Simulation summary

1. cubic Ti3Sb: CHGNet 0.3.0 (machine-learned potential) volume per atom 17.9 Å3/atom; vs observed: volume = 17.76 Å³/atom (diffraction)